Calculated properties

[optB86b-vdW] monoclinic InS (space group C2/m, no. 12): formation energy = -0.56 eV/atom; vs lab value: InS (Pnnm): formation enthalpy = -140.6 kJ/mol (298 K)
[AMSET (r²SCAN's bands fitted to HSE06's, with spin-orbit coupling)] rhombohedral Ba2AsI (space group R-3m, no. 166): μe (AMSET, 300 K) = 24 cm² V⁻¹ s⁻¹, (S²σ)_max (n-type, T = 300 K, AMSET) = 22.0 μW/(cm K²), Seebeck coefficient calculated with AMSET at 300 K and an electron concentration of 10¹⁹ cm⁻³ = -303 μV K⁻¹, n-type electrical conductivity from AMSET at a carrier density of 10¹⁹ cm⁻³ and T = 300 K = 98 S/cm, peak dimensionless figure of merit for electron carriers at 300 K with an assumed phonon thermal conductivity κph = 0.43, μe (AMSET, 300 K, second-best axis) = 24 cm² V⁻¹ s⁻¹
[HSE06] orthorhombic Cu2SiS3 (space group Cmc21, no. 36): net magnetic moment μ = 0.00 Bohr magnetons per atom
[a learned potential, Reuss's bound at 300 K, on a structure that the potential relaxed and DFT didn't] Ca2MgRh5Si2 (space group P4/mbm): Reuss bulk modulus at 300 K from a machine-learning interatomic potential = 112.9 GPa
[G0W0@r²SCAN] tetragonal InLi3P2 (space group I-42d, no. 122), start: r²SCAN: minimum direct G0W0 band gap (r2SCAN starting point) = 2.41 eV, lowest direct bandgap relative to the fundamental bandgap (one-shot GW from r2SCAN) = 0.00 eV; vs lab value: InLi3P2 (I41/acd): band gap = 1.99 eV (powder, UV-Vis reflectance)
[r2SCAN] cubic Bi2Si3O12B2 (space group I213, no. 199): electronic part of the relative permittivity (εel) = 3.00, min ω_opt(Γ) = 55 1/cm, maximum phonon frequency ω_max at Γ (with NAC) = 1385 1/cm
[r2SCAN] rhombohedral Ni4Mg5Tb3H16 (space group R3, no. 146) (remark: 4f levels left out): calculated energy gap = 0.00 eV
[a learned potential, on a structure that the potential relaxed and DFT didn't] trigonal ReTaCs2Te6 (space group P-3m1, no. 164): volume of the MLFF-optimized structure without DFT optimization = 33.56 A^3/atom, MLIP formation energy (MLIP-relaxed structure, no DFT relaxation) = -0.494 eV/atom, MLP-predicted formation energy with respect to competing phases for a structure relaxed by the MLP only, without DFT = 148 meV atom⁻¹
[r2SCAN] cubic PdRhCa2H6 (space group Fm-3m, no. 225): mass density = 4.94 g/cm3, energy relative to the most stable decomposition products = -22 meV atom⁻¹, cohesive energy of the solid = 3.42 eV/atom, total density of states (TDOS) at EF = 0.16 per eV per atom
[a calculation of effective masses (r²SCAN on HSE06's structure, without spin-orbit coupling)] In2Ge2O7 (space group Fd-3m): mh* along the lightest direction = 4.02 m0, hole effective mass in the heaviest direction = 4.02 m0, separation ΔE between the top valence band and the next lower band at the hole band edge = 0.00 eV, minimum interband spacing to the next-higher band over near-edge electron states = 3.25 eV, smallest energy separation to the next band among states near the valence band maximum = 0.00 eV, abs(Ec↑ − Ec↓) = 0.00 eV
[r2SCAN] trigonal Be2MgAs2 (space group P-3m1, no. 164): mass density = 4.02 g/cm3, energy relative to the most stable decomposition products = -64 meV atom⁻¹, cohesive energy of the solid = 3.45 eV/atom
[r2SCAN] cubic Sn6ScY (space group Fm-3m, no. 225): mass density = 6.98 g/cm3, energy relative to the most stable decomposition products = 121 meV atom⁻¹, cohesive energy of the solid = 3.76 eV/atom, total density of states (TDOS) at EF = 0.71 per eV per atom
[Boltzmann transport with scattering in proportion to the density of states (r²SCAN's bands fitted to HSE06's, with spin-orbit coupling)] sulvanite Cu3NbTe4 (space group P-43m), temperature: 600, bands: hse06, doping: 21: S (n-type, 10²¹ cm⁻³, 600 K, 1/τ ∝ DOS) = -64 μV K⁻¹, S (p-type, 10²¹ cm⁻³, 600 K, 1/τ ∝ DOS) = -3 μV K⁻¹
[r2SCAN] hexagonal Rh6LiSiB3 (space group P-6m2, no. 187): net magnetic moment μ = 0.00 Bohr magnetons per atom
[r2SCAN] arsenopyrite-type FeAsTe: mass density = 7.94 g/cm3, energy relative to the most stable decomposition products = 111 meV atom⁻¹, cohesive energy of the solid = 3.27 eV/atom, total density of states (TDOS) at EF = 0.04 per eV per atom; vs lab value: density = 7.98 g/cm³ (arsenopyrite type, 298 K, X-ray density)
[DD-r²SCANH with spin-orbit coupling] Cs2Ta3ReO12 (space group R3m): calculated energy gap = 3.82 eV